Simulation summary

formula & symmetry & case & theory & remark & result & experiment \\
\hline
NaBi$_{3}$ (0001) & P6$_{3}$/mmc & 11.2 Å thick film & AM05 & - & surface energy γ 0.32 J m-2 & - \\
CrB-type NbB (001) & - & 6.3 Å thick film & PBE & - & mean density of states in a window of roughly ±0.2 eV centred on E$_{F}$ 0.349 states/eV per atom & - \\
beta-KBiS$_{2}$ & - & neutral Ar in an interstitial position ($\mathrm{Ar_{i}}$), 28-atom cell, chemical potentials of the pure elements & AM05 & doubtful: it includes the strain energy of another functional's geometry & energy of formation 2.27 eV & - \\
TlCl & Cmcm & Te at the Cl position ($\mathrm{Te_{Cl}}$), 1-in-12 replacement & SevenNet-0 (machine-learned potential) & - & substitution energy 1.81 eV & - \\
Si3Ge5 & P-43m & - & Tersoff (force field) & - & K$_{0}$ 84 GPa & - \\
MnPdGe & P$\bar{6}$2m & - & r2SCAN & - & formation energy -0.41 eV atom⁻¹ & - \\
cubic Na$_{3}$Bi (110) & - & 8.1 Å thick film & MS2 & - & work function 3.62 eV & - \\
Li$_{2}$ZrTeO$_{6}$ & R3 & neutral missing Te atom ($\mathrm{v_{Te}}$), 40-site supercell & r2SCAN & - & mean outward displacement of first-shell atoms from the defect site 0.258 Å; maximum change in position of a host atom 0.516 Å & - \\
ZrTiO$_{4}$ & Pmc2$_{1}$ & N at the O position ($\mathrm{N_{O}}$) (next to 1 Ti and 2 Zr), 1-in-16 replacement & RPBE & - & net spin magnetization integrated over the cell 1 Bohr magnetons; highest spin magnetic moment among all atomic sites 0.731 Bohr magnetons & - \\
MnAl$_{2}$Te$_{4}$ & I$\bar{4}$2m & Ge at the Al position ($\mathrm{Ge_{Al}}$), 1-in-8 replacement & PBE & doubtful & net spin magnetization integrated over the cell 0.086 Bohr magnetons; highest spin magnetic moment among all atomic sites 4.143 Bohr magnetons & - \\
CdI2-type VTe$_{2}$ & - & two-dimensional (2D) nanosheet, 2 ML & rev-vdW-DF2 & - & mean density of states in a window of roughly ±0.2 eV centred on E$_{F}$ 0.685 states/eV per atom; degree of spin polarisation around E$_{F}$ -8.52 %; highest spin magnetic moment among all atomic sites 0.707 Bohr magnetons & - \\
In3ScAl2N6 & P31m & Mg substituting for In, 1 in 9 & r2SCAN & - & unit cell dimension a 5.835 Å; unit cell dimension c 5.449 Å; average nearest-neighbor distance at the 4-coordinate dopant site 2.067 Å; lattice volume change on a per-atom basis -1.129 % & - \\
Ag$_{2}$O$_{3}$ & Fdd2 & - & PBE+D3 & - & calculated smallest valence-to-conduction band gap at the same k-point 0.502 eV & - \\
Bi$_{3}$SbSeTe$_{5}$ & P1 & Pb at the Bi position ($\mathrm{Pb_{Bi}}$) (next to 1 Se and 5 Te), 1-in-9 replacement & PBE+D3(BJ) & doubtful & substitution energy 0.12 eV & - \\
CoNi$_{3}$Si$_{8}$ & Pmmm & neutral Co-on-Ni antisite ($\mathrm{Co_{Ni}}$) (site 1 of 2), 24-atom cell, chemical potentials of the pure elements & PBEsol & - & energy of formation -0.63 eV & - \\
wurtzite InSb (10$\bar{1}$0) & P6$_{3}$mc & 16.1 Å thick film & PBE & - & surface energy γ 0.30 J m-2 & - \\
Pd$_{4}$Se (001) & P$\bar{4}$2$_{1}$c & 8.5 Å thick film & PBEsol & - & mean density of states in a window of roughly ±0.2 eV centred on E$_{F}$ 0.734 states/eV per atom & - \\
RbInS$_{2}$ & I4/mcm & - & r2SCAN & - & unit cell dimension a 8.077 Å; unit cell dimension c 6.792 Å & - \\
SnCdTe$_{2}$ (11$\bar{2}$0) & R$\bar{3}$m & 4.4 Å thick film & PBEsol & - & calculated band-gap energy 0.78 eV & - \\
Si3C & R-3m & - & BLYP & - & mean density of states in a window of roughly ±0.4 eV centred on E$_{F}$ 0.139 states/eV per atom & - \\
LiCu$_{2}$Sn (10$\bar{1}$0) & P6$_{3}$/mmc & 3.6 Å thick film & LDA & - & calculated band-gap energy 0.00 eV & - \\
Fe$_{2}$Ni (100) & C2/m & 6.1 Å thick film & PBEsol & - & surface energy γ 2.42 J m-2 & - \\
InGaN$_{2}$ & P3m1 & - & PBEsol & - & calculated smallest valence-to-conduction band gap at the same k-point 0.303 eV & In0.5Ga0.5N (alloy, wurtzite, P63mc): band gap 1.75 eV (film, 295 K, optical absorption) \\
ZnSc$_{2}$N$_{2}$F$_{2}$ & F$\bar{4}$3m & - & PBE & doubtful & directional harmonic mean hole mass ⟨1/m$_{h}$*⟩⁻¹ 3.093 m₀ & - \\
CsKCl$_{2}$ & P4/mmm & - & PET-MAD-S 1.6 (machine-learned potential) & - & average volume per atom 31.8 A^3/atom & - \\
Sn$_{3}$S$_{2}$Se$_{4}$ & Cm & two-dimensional (2D) nanosheet, 2 ML & PBE+D3(BJ) & - & mean NN distance 2.654 Å; vertical height h between the lowest and highest atoms 9.212 Å; average interlayer spacing 5.970 Å & - \\
SrCu$_{2}$Sb$_{2}$ & P4/nmm & - & PBEsol & - & formation energy -0.46 eV atom⁻¹ & - \\
Mg$_{3}$SeTe$_{2}$ & C2/m & - & r2SCAN & - & unit cell dimension a 21.26 Å; unit-cell edge length b 4.096 Å; unit cell dimension c 7.097 Å; β angle of the conventional unit cell 109.4 ° & - \\
MgCd3ZnTe5 & R3m & (11-20) surface, 4.5 Å film & PBEsol+D3(BJ) & - & E$_{vac}$ − E$_{VBM}$ 5.46 eV & - \\
ScSbSe$_{2}$Te & R3m & two-dimensional (2D) nanosheet, 1 ML & PBE+D3(BJ) & doubtful & electron affinity χ 4.79 eV & - \\
CsTlBr$_{3}$ & Pm$\bar{3}$m & - & MACE-MPA-0 (machine-learned potential) & - & average volume per atom 41.0 A^3/atom & - \\
Ni (001) & - & 8.7 Å thick film & PBEsol & - & surface energy γ 2.67 J m-2 & Ni (fcc, Fm-3m): mean surface energy 2.27 J/m² (best value, extrapolated to 0 K) \\